Computed values

trigonal Mn3 S4 Zn1 (P3̄m1), at 1.5 GPa by PBE → calculated band gap 0.00 eV
orthorhombic Ga4 P3 Sb1 (Amm2) by HSE06 → calculated smallest direct gap 1.017 eV
cubic Ca1 Co2 Se4 (Fd3̄m) by PBEsol → mean electron effective mass 0.42 electron masses
In3AlN4 (P3m1) by PBEsol → elastic Debye temperature 430.9 K
rhombohedral Cd1 Te2 Zn1 (R3m), (0001) biaxial strain, ε∥ = +2.25%, ε⊥ = 0 by PBE → energy relative to the unstrained cell 7.980 meV/atom, mean in-plane stress, positive in tension 1.793 GPa
orthorhombic O2 Se1 Sr1 Ti1 (Pmm2), at 7.5 GPa by LDA → lowest optical phonon at the zone centre (negative if imaginary) -124.2 cm⁻¹
Se4 Ti1 Zr1, ultrathin sheet by PBE+SOC (remark: doubtful) → density of states within about 0.2 eV of the Fermi level 0.166 states/eV per atom
monoclinic Nb1 W4 (C2/m) by PET-MAD-S 1.6 (machine-learned potential) → shear modulus (Hill average) 107.4 GPa, Young's modulus (Hill average) 274.9 GPa
monoclinic Cu1 Li1 Na6 S4 (C2/m) by PET-MAD-S 1.6 (machine-learned potential) → formation energy -1.17 eV per atom
As1 Cl1 Cu1 Ga1, ultrathin sheet by LDA → density of states within about 0.2 eV of the Fermi level 0.547 states/eV per atom
silver subfluoride (Ag2F) (P-3m1) by PBE+SOC → density of states within about 0.2 eV of the Fermi level 0.128 states/eV per atom
rhombohedral Cu1 Ta1 (R3̄m) by r²SCAN → density of states within about 0.2 eV of the Fermi level 0.715 states/eV per atom
GeSi2O6 (C2), -0.8% uniaxial strain along [001] by PBEsol → volume 13.0 Å³ per atom
zinc-blende AlP (F4̄3m) by r²SCAN (remark: without LO-TO splitting) → highest zone-center phonon frequency 440 cm⁻¹ [experimental value: zone-centre TO phonon 54.3 meV]
NiAs-type CrSb by PET-OMat-S (machine-learned potential) → volume 20.5 Å³ per atom [experimental value: volume 19.88 Å³/atom (diffraction)]
PtCu5Al6 (Pmmm) by r²SCAN → volume 13.2 Å³ per atom
full-Heusler MnRh₂Ge by PBE → net magnetic moment 1.19 μB per atom [experimental value: saturation moment per atom 1.16 μB (L2_1 Heusler)]
trigonal Cu2 O4 Sn1 Zn1 (P3̄m1) by r²SCAN (remark: doubtful: it includes the strain energy of another functional's geometry) → formation energy -0.98 eV per atom
Al5NP4 (Imm2), +1.6% uniaxial strain along [010], other dimensions held by PBE+D3 → mean electron effective mass 0.44 electron masses
layered hexagonal AlN (P6₃/mmc), (101̄0) biaxial strain, ε∥ = +1.5%, ε⊥ = 0 by SevenNet-l3i5 (machine-learned potential) → energy relative to the unstrained cell 5.355 meV/atom, mean in-plane stress, positive in tension 5.593 GPa
tetragonal La1 Nb1 O4 (P4̄m2) by MACE-MPA-0+D3(BJ) (machine-learned potential) → volume 12.4 Å³ per atom [experimental value: La1 Nb1 O4 (C2/c): volume 13.95 Å³/atom (diffraction)]
WMoGeSi3 (P4mm), +2% biaxial strain in the (001) plane by MACE-MPA-0 (machine-learned potential) → volume 14.3 Å³ per atom
orthorhombic Cr4 Hf2 Si5 (Ibam) by PBE → largest spin moment on one atom 0.000 μB
Sr2ScVO5 (Ima2) by r²SCAN → largest spin moment on one atom 1.830 μB
orthorhombic Ga1 S4 V1 (Cmmm), at 12 GPa by PBE → density of states within about 0.2 eV of the Fermi level 0.375 states/eV per atom
Mo3 Se8 W1, ultrathin sheet by r²SCAN → ionization potential 5.32 eV
trigonal Al2 In1 Sb3 (P3m1) by MACE-MPA-0 (machine-learned potential) → bulk modulus 46 GPa
orthorhombic Ag6 Sn1 Zn1 (Pmm2), at 5 GPa by r²SCAN → longest distance from Ag to its first shell of neighbours 3.007 Å, change in volume -4.502 %
delta′-NbN (P63/mmc), -3% biaxial strain in the (10-10) plane by SCAN → volume 10.2 Å³ per atom [experimental value: unstrained NbN (P63/mmc): volume 10.55 Å³/atom (diffraction)]
Mn2IrPd (C2/m) by PBE → density of states within about 0.4 eV of the Fermi level 0.969 states/eV per atom, largest spin moment on one atom 3.076 μB
monoclinic Ge3 Si1 (Cm) by GFN1-xTB (tight binding) → shear modulus (Hill average) 36.98 GPa, Young's modulus (Hill average) 94.86 GPa, Poisson's ratio (Hill average) 0.283, Vickers hardness (empirical estimate) 5.584 GPa, longitudinal speed of sound in a polycrystal 5.326 km/s, transverse speed of sound in a polycrystal 2.932 km/s
monoclinic C2 Ge8 Si1 Sn1 (Cm), (010) biaxial strain, ε = +1.6% by PET-MAD-S 1.6 (machine-learned potential) → energy relative to the unstrained cell 5.564 meV/atom, mean in-plane stress, positive in tension 2.773 GPa